Computed values

Calculations on hexagonal FeTaSi (space group No. 189) with DFT (r2SCAN) yield a maximum spin moment within an atomic sphere of 2.11 μ_B. With DFT (r2SCAN), we obtain for tetragonal Rh14MnNb (space group No. 123) a maximum spin moment within an atomic sphere of 3.79 μ_B. With DFT (r2SCAN), we obtain for orthorhombic Sn4Ag4Ce3 (space group No. 71) a maximum spin moment within an atomic sphere of 1.07 μ_B. With DFT (r2SCAN), we obtain for Y2MnNi4Ge3 (space group P-4m2) a maximum spin moment within an atomic sphere of 3.58 μ_B. Calculations on MoCl3 (space group P-31c) with r2SCAN+U+rVV10 yield a maximum spin moment within an atomic sphere of 2.13 μ_B. With DFT (r2SCAN), we obtain for tetragonal Rh9MnV2 (space group No. 123) a maximum spin moment within an atomic sphere of 3.80 μ_B. Calculations on sanguite (potassium trichlorocuprate(II)) with r2SCAN+U+rVV10 yield a maximum spin moment within an atomic sphere of 0.58 μ_B and an energy of the lowest competing magnetic order relative to the lowest altermagnetic order of -7.9 meV per magnetic atom. With r2SCAN+U, we obtain for triclinic Ni2ZnAsO6 (space group No. 1) a maximum spin moment within an atomic sphere of 1.64 μ_B. Calculations on orthorhombic AlMnBa2S5 (space group No. 36) with r2SCAN+rVV10 yield a maximum spin moment within an atomic sphere of 3.67 μ_B, a mean spin splitting ⟨ΔEs⟩ of the filled bands (topmost 1 eV) of 0.006 eV, a splitting between spin-up and spin-down bands averaged over the bottom 1 eV of empty states of 0.001 eV and an energy of the lowest competing magnetic order relative to the lowest altermagnetic order of 0.7 meV per magnetic atom. Calculations on rhombohedral OsAg2Cl6 (space group No. 148) with r2SCAN+rVV10 yield a maximum spin moment within an atomic sphere of 1.11 μ_B. With DFT (r2SCAN), we obtain for tetragonal MnZrGe2 (space group No. 129) a maximum spin moment within an atomic sphere of 3.52 μ_B. With r2SCAN+U, we obtain for triclinic TiIn2LiCl6 (space group No. 2) a maximum spin moment within an atomic sphere of 0.83 μ_B. With r2SCAN+rVV10, we obtain for tetragonal CoBaP (space group No. 129) a maximum spin moment within an atomic sphere of 0.63 μ_B. With DFT (r2SCAN), we obtain for Na4Rh3VS8 (space group R-3m) a maximum spin moment within an atomic sphere of 1.72 μ_B. With r2SCAN+U, we obtain for monoclinic Pu3ScCs2O12 (space group No. 12) a maximum spin moment within an atomic sphere of 2.55 μ_B. Calculations on CsYScI6 (space group C2) with r2SCAN+rVV10 yield a maximum spin moment within an atomic sphere of 0.53 μ_B. With r2SCAN+rVV10, we obtain for triclinic C22H20Mn2N4O12P2 (space group No. 2) a maximum spin moment within an atomic sphere of 4.11 μ_B. With r2SCAN+U, we obtain for monoclinic NiSe3O9 (space group No. 9) a maximum spin moment within an atomic sphere of 1.72 μ_B, a mean spin splitting ⟨ΔEs⟩ of the filled bands (topmost 1 eV) of 0.024 eV and a splitting between spin-up and spin-down bands averaged over the bottom 1 eV of empty states of 0.037 eV. Calculations on tetragonal Rh2LaSb2 (space group No. 129) with DFT (r2SCAN) yield a maximum spin moment within an atomic sphere of 0.40 μ_B. With DFT (r2SCAN), we obtain for hexagonal ReUB3 (space group No. 194) a maximum spin moment within an atomic sphere of 0.53 μ_B. With DFT (r2SCAN), we obtain for trigonal CrTiGeC (space group No. 164) a maximum spin moment within an atomic sphere of 2.06 μ_B. With r2SCAN+U, we obtain for trigonal VAlLiF6 (space group No. 163) a maximum spin moment within an atomic sphere of 2.28 μ_B. Calculations on rhombohedral ZnCo4Ge2 (space group No. 166) with DFT (r2SCAN) yield a maximum spin moment within an atomic sphere of 0.63 μ_B. With DFT (r2SCAN), we obtain for Cu2FeSnSe4 (space group I-42m) a maximum spin moment within an atomic sphere of 3.29 μ_B. With DFT (r2SCAN), we obtain for hexagonal In2FeLa6 (space group No. 189) a maximum spin moment within an atomic sphere of 2.69 μ_B. With r2SCAN+U, we obtain for orthorhombic OsFe2BiO8 (space group No. 65) a maximum spin moment within an atomic sphere of 3.94 μ_B. Calculations on tetragonal ZnCo2Mn (space group No. 123) with DFT (r2SCAN) yield a maximum spin moment within an atomic sphere of 2.94 μ_B. With DFT (r2SCAN), we obtain for cubic GaMn3C (space group No. 221) a maximum spin moment within an atomic sphere of 3.07 μ_B. When it is measured, the ordered moment is 1.54 μB (powder, for Mn, 150 K, neutron diffraction). Calculations on Mn4Rh5Zn (space group P4/mmm) with DFT (r2SCAN) yield a maximum spin moment within an atomic sphere of 3.73 μ_B. With DFT (r2SCAN), we obtain for hexagonal CoY8 (space group No. 189) a maximum spin moment within an atomic sphere of 1.19 μ_B. Calculations on quadruple perovskite Fe4Cu3YO12 (space group No. 204) with r2SCAN+U yield a maximum spin moment within an atomic sphere of 3.90 μ_B and an energy of the lowest competing magnetic order relative to the lowest altermagnetic order of -58 meV per magnetic atom. With r2SCAN+U, we obtain for monoclinic FeLiGe2O6 (space group No. 15) a maximum spin moment within an atomic sphere of 3.98 μ_B. Experimentally, FeLiGe2O6 (P21/c) has an ordered moment of 4.48 μB (for Fe, at 1.5 K, by neutron diffraction).